Simulation summary

orthorhombic cesium tetrafluoroaurate (CsAuF4) in Immm, #71; r2SCAN; E_f -1.97 eV per atom
Mg2PdIn in P4/mmm; LDA; E_f -0.39 eV per atom
tetragonal BaSrCa2As2O in I4mm, #107; HSE06; E_f -1.85 eV per atom
NiLi7 in Fm-3m; MS-B86bl; E_f 0.12 eV per atom
Mg2Zn2Se3Te in C2; MACE-MPA-0 (machine-learned potential); E_f -0.90 eV per atom
tetragonal Li2ScBS4 in I-4, #82; HSE06; E_f -1.28 eV per atom
pyrochlore cadmium pyrotantalate; MS1; E_f -2.29 eV per atom
Ga3PAsSb in Cm; r²SCAN+rVV10 (remark: doubtful: it includes the strain energy of another functional's geometry); E_f -0.35 eV per atom
tetragonal ZrTi2GeO8 in I-4, #82; HSE06 (remark: doubtful: two programs disagree under PBEsol); E_f -2.83 eV per atom
orthorhombic CsRb2KH4 in Cmmm, #65; rev-vdW-DF2; E_f -0.07 eV per atom
orthorhombic Pt2Al in Cmc21, #36; HSE06; E_f -0.82 eV per atom; vs experimental value: Pt2Al (Pmma): formation enthalpy -264 kJ/mol (quoted from the de Boer 1988 and Pretorius 1991 compilations)
trigonal CrGa2S4 in P-3m1, #164; rVV10; E_f -0.72 eV per atom
Al4BAs5 in R3m; r2SCAN; E_f -0.39 eV per atom
tetragonal NiAuAgIn in I-4m2, #119; MACE-MPA-0 (machine-learned potential); E_f -0.02 eV per atom
orthorhombic Hf4N4SO in Cmmm, #65; SevenNet-l3i5 (machine-learned potential); E_f -1.90 eV per atom
CaWSe2O2 in I41; PBEsol; E_f -1.50 eV per atom
rhombohedral HfTa2VC3 in R3m, #160; BEEF-vdW; E_f -0.60 eV per atom
SrZnSi in P63/mmc; r2SCAN; E_f -0.52 eV per atom
tetragonal V2Pt3Zn in P4/mmm, #123; PBEsol; E_f -0.59 eV per atom
SC16 aluminum arsenide; AM05; E_f -0.27 eV per atom; vs experimental value: AlAs (cubic, F-43m): formation enthalpy -116.3 kJ/mol, or -0.6027 eV/atom (298 K)
cubic AgCoP in F-43m, #216; PBEsol; E_f 0.12 eV per atom
orthorhombic Sr2NiO3 in Immm, #71; PBEsol; E_f -2.22 eV per atom
rhombohedral silver gallium telluride (AgGaTe2) in R-3m, #166; HSE06; E_f -0.17 eV per atom; vs experimental value: AgGaTe2 (I-42d): formation enthalpy -140.2 kJ/mol
LiMg2Ir3Ni3Ga3 in Imm2; PET-OMat-S (machine-learned potential); E_f -0.39 eV per atom
cubic CrAu3 in Pm-3m, #221; HSE06 (remark: doubtful: it includes the strain energy of another functional's geometry); E_f -0.12 eV per atom
orthorhombic Cd3Se2Te in Imm2, #44; MS2 (remark: doubtful: it includes the strain energy of another functional's geometry); E_f -0.51 eV per atom
trigonal Sn3S2Se4 in P3m1, #156; rVV10; E_f -0.36 eV per atom
Rh3CuIn4 in P4/mmm; MS1 (remark: doubtful: it includes the strain energy of another functional's geometry); E_f -0.31 eV per atom
Rh2GaGe in Fm-3m; r2SCAN; E_f -0.47 eV per atom
rhombohedral Rb3AlGa2Bi3H3 in R3, #146; PBEsol; E_f -0.26 eV per atom
tetragonal NaBaZr2O6 in P4/mmm, #123; BEEF-vdW; E_f -2.91 eV per atom
cubic Mo6GaSi in Pm-3, #200; PBEsol; E_f -0.29 eV per atom